Task: estimate the DFT-r2SCAN result for NaCl-type CuO (at 4 GPa).
Answer: calculated VBM–CBM gap 0.00 eV

Task: estimate the PBE0 result for Zn$_{3}$PbSeSTe$_{2}$ in Cm.
Answer: calculated VBM–CBM gap 2.31 eV

Q: What does PET-OMAD-S (machine-learned potential) give for hexagonal WN in P$\bar{6}$m2 (-1.5% biaxial strain in the (0001) plane)?
A: The strain energy per atom is 7.434 meV/atom and the mean in-plane stress (negative in compression) is -8.186 GPa.

Q: What does MACE-MPA-0 (machine-learned potential) give for copper chromium sulfide (CuCrS$_{2}$) in R3m?
A: The cell volume per atom is 16.7 Å^3/atom.
When it is measured, the volume is 16.35 Å³/atom (diffraction).

Task: estimate the MACE-MPA-0 (machine-learned potential) result for MgCuZnO3 in P3m1.
Answer: lowest zone-center optical phonon frequency (negative if imaginary) 68.30 cm⁻¹

Task: estimate the DFT (LDA) result for CdI2-type PtSe$_{2}$ (remark: doubtful).
Answer: mean carrier speed at the Fermi energy 4.484 10⁵ m/s

Task: estimate the PET-OMat-S (machine-learned potential) result for ordered Ga$_{0.5}$Al$_{0.5}$N in Pmc2$_{1}$ (remark: without LO-TO splitting).
Answer: highest optical phonon frequency at Γ 701 cm⁻¹

Task: estimate the PBE+D3(BJ) result for tin phosphide (Sn$_{2}$P) in I4$_{1}$/amd.
Answer: average DOS within approximately ±0.2 eV of the Fermi level 0.367 states/eV per atom, G$_{H}$ 29.50 GPa, polycrystalline Young's modulus (Hill) 76.49 GPa, elastic tensor component C$_{11}$ 133.7 GPa, elastic tensor component C$_{12}$ 16.75 GPa and elastic tensor component C$_{13}$ 37.99 GPa

Q: What does GFN1-xTB (tight binding) give for 19H-SiC?
A: The cell volume per atom is 11.3 Å^3/atom.
When it is measured, the volume is 10.34 Å³/atom (diffraction).

Q: What does HSE06@PBE give for YLuO3 in R32?
A: The calculated lowest direct bandgap is 6.224 eV.

Q: What does EAM (force field) give for ZrTa$_{2}$ intermetallic in I4/mmm?
A: The cell volume per atom is 19.4 Å^3/atom.

Task: estimate the DFT (LDA) result for 3R-NbS$_{2}$.
Answer: average DOS within approximately ±0.2 eV of the Fermi level 0.858 states/eV per atom and mean carrier speed at the Fermi energy 2.548 10⁵ m/s

Q: What does r²SCAN+D3(BJ) give for GaNbSe2Te2 in P-6m2?
A: The mass per unit volume is 6.653 g/cc, the mean nearest-neighbor separation is 2.701 angstrom, the lattice constant a is 3.654 angstrom, the unit cell dimension c is 12.43 angstrom and the mean bond length between the Ga site and its 6 nearest neighbours is 2.612 angstrom.

Q: What does DFT-PBE give for niobium zirconium oxide (NbZr$_{2}$O$_{6}$) in P$\bar{3}$m1 (-0.5% biaxial strain in the (11-20) plane)?
A: The strain along the (11$\bar{2}$0) plane normal is 0.510 %.

Task: estimate the DFT-PBE result for Co3Pd in P-6m2.
Answer: formation enthalpy 0.08 eV atom⁻¹

Q: What does DFT-r2SCAN give for cesium cadmium lead bromide (Cs$_{2}$CdPbBr$_{6}$) in P4/mmm (+3% biaxial strain in the (100) plane, other dimensions held)?
A: The strain energy per atom is 10.96 meV/atom and the mean in-plane stress (negative in compression) is 1.493 GPa.

Task: estimate the DFT-PBE result for potassium sodium nickel fluoride (KNaNiF$_{4}$) in Fmm2 (-2% biaxial strain in the (110) plane).
Answer: maximum local spin moment 1.579 μ_B, strain energy per atom 3.664 meV/atom and mean in-plane stress (negative in compression) -1.776 GPa

Task: estimate the EAM (force field) result for Au3Cu in Pm-3m.
Answer: bulk modulus K 157 GPa

Q: What does PET-OMat-S+D3(BJ) (machine-learned potential) give for BiSbSe$_{3}$ in R3m?
A: The bulk modulus K is 39 GPa.

Task: estimate the PET-OMat-S (machine-learned potential) result for frankdicksonite (BaF$_{2}$).
Answer: cell volume per atom 20.7 Å^3/atom
In experiments on it, the volume is 19.86 Å³/atom (diffraction).

Q: What does DFT-PBEsol give for ordered W$_{0.75}$Mo$_{0.25}$Se$_{3}$ in P4/mmm?
A: The formation enthalpy is 0.23 eV atom⁻¹.

Task: estimate the DFT-PBE result for titanium tungsten carbide (TiWC) in P3m1.
Answer: average DOS within approximately ±0.2 eV of the Fermi level 0.325 states/eV per atom and mean carrier speed at the Fermi energy 2.153 10⁵ m/s

Task: estimate the DFT-HSE06 result for a sheet of BiSbTe$_{3}$.
Answer: E$_{vac}$ − E$_{VBM}$ 5.42 eV

Task: estimate the rev-vdW-DF2 result for tin cadmium selenide (SnCdSe$_{2}$) in P$\bar{6}$m2 (on the lattice of SnHgSe2).
Answer: calculated VBM–CBM gap 0.00 eV

Task: estimate the PET-MAD-S 1.6 (machine-learned potential) result for La3Tl in Pm-3m.
Answer: cell volume per atom 32.7 Å^3/atom
As measured, it has a volume of 32.39 Å³/atom (diffraction).

Task: estimate the DFT (LDA) result for 1T-PdS$_{2}$.
Answer: average DOS within approximately ±0.2 eV of the Fermi level 0.333 states/eV per atom and mean carrier speed at the Fermi energy 4.919 10⁵ m/s

Q: What does DFT-PBE give for rock-salt InAs in Fm-3m?
A: The elastic tensor component C$_{44}$ is 15.39 GPa, the isotropic Poisson ratio (VRH) is 0.316, the polycrystalline longitudinal sound velocity is 3.807 km s⁻¹, the transverse sound velocity v$_{t}$ of the polycrystalline aggregate is 1.973 km s⁻¹ and the θ$_{D}$ from elastic constants is 228.7 K.
Experiment gives InAs (F-43m) a Poisson's ratio of 0.3, a longitudinal speed of sound of 4.2 km/s, a transverse speed of sound of 2.35 km/s and a Debye temperature of 262 K.

Q: What does SevenNet-0 (machine-learned potential) give for rock-salt NaBr in Fm-3m (+3% uniaxial strain along [001], other dimensions held)?
A: The lowest zone-center optical phonon frequency (negative if imaginary) is 87.82 cm⁻¹.

Task: estimate the GW (G0W0 from PBE) result for thortveitite (Sc$_{2}$Si$_{2}$O$_{7}$) in C2/m.
Answer: calculated lowest direct bandgap 7.369 eV

Task: estimate the DFT-PBE result for cesium iron selenide (CsFeSe$_{2}$) in Immm (no spin).
Answer: cell volume per atom 31.3 Å^3/atom

Task: estimate the DFT (LDA) result for ordered Mg$_{0.5}$Zn$_{0.5}$Se in P3m1 (P3m1 order with 12% unlike pairs).
Answer: formation enthalpy -0.94 eV atom⁻¹

Task: estimate the rev-vdW-DF2 result for Zn4SSe3 in Pmm2 (at 6 GPa).
Answer: calculated VBM–CBM gap 0.00 eV